| formula | symmetry | system | measured | theory | remark | result |
|---|---|---|---|---|---|---|
| Ag4SrCS | P-6m2 | - | - | LAK | doubtful: it includes the strain energy of another functional's geometry | formation energy 0.47 eV per atom |
| ScCu<sub>2</sub>GaO<sub>4</sub> | P-3m1, No. 164 | at a pressure of 12 GPa | - | PBEsol | - | lattice constant a 2.994 Å; c-axis lattice parameter 11.31 Å; crystal density 5.784 g/cc; nearest-neighbor distance averaged over all atoms 1.851 Å; shortest O–X distance (X in the first shell) 1.791 Å; longest O–X distance (X = first-shell neighbor) 1.984 Å |
| 4H-ZnS | P6<sub>3</sub>mc, No. 186 | +1.5% shear deformation between [11-20] and [1-100] | unstrained ZnS (F-43m): highest zone-centre phonon = 277 cm⁻¹ (Raman scattering at room temperature) | PBEsol | without LO-TO splitting | highest-frequency Γ mode without LO–TO splitting 338 1/cm |
| MnFe2 | Fmmm | - | - | PBE | - | density of electronic states g(E) within roughly 0.2 eV on either side of the Fermi level 1.145 states/eV per atom; ⟨v<sub>F</sub>⟩ 3.019 10⁵ m/s; electron spin polarization in an energy window around E<sub>F</sub> 45.87 %; highest spin magnetic moment among all atomic sites 2.155 μ_B |
| TiSSe | - | 2D slab | - | PBEsol | - | workfunction 5.49 eV |
| GaTe | - | sheet, +4% uniaxial strain in its plane, at right angles to a shortest lattice vector, other dimensions held | - | PBEsol | - | IP 5.22 eV |
| NaPb<sub>3</sub> | Pm-3m, No. 221 | - | volume = 28.93 Å³/atom (diffraction) | PET-OMAD-S (machine-learned potential) | - | volume 28.6 Å3/atom |
| Ge<sub>3</sub>Si<sub>3</sub>N<sub>8</sub> | R3, No. 146 | under uniaxial strain of +0.5% in the [0001] direction | - | HSE06@PBE | - | calculated direct gap E<sub>g</sub>,dir 4.401 eV |
| trigonal Te | P3221 | -4.5% uniaxial strain along [1-100] | - | PET-OMat-S+D3(BJ) (machine-learned potential) | - | lowest optical-branch frequency at the BZ center (negative for an imaginary mode) 77.53 1/cm |
| BiScSTe<sub>2</sub> | R3m, No. 160 | - | - | PBE+D3(BJ) | - | volume 27.5 Å3/atom |
| InAlP<sub>2</sub> | P-4m2, No. 115 | - | In0.5Al0.5P (zincblende random alloy, F-43m): smallest direct gap = 2.6 eV (film, low-temperature optical absorption) | LDA | - | calculated VBM–CBM gap 1.31 eV |
| BiSbS<sub>3</sub> | R3m, No. 160 | - | - | PBE+D3(BJ) | - | crystal density 5.780 g/cc; nearest-neighbor distance averaged over all atoms 2.735 Å; lattice constant a 3.946 Å; c-axis lattice parameter 27.29 Å; average first-shell bond length around the S site 2.808 Å |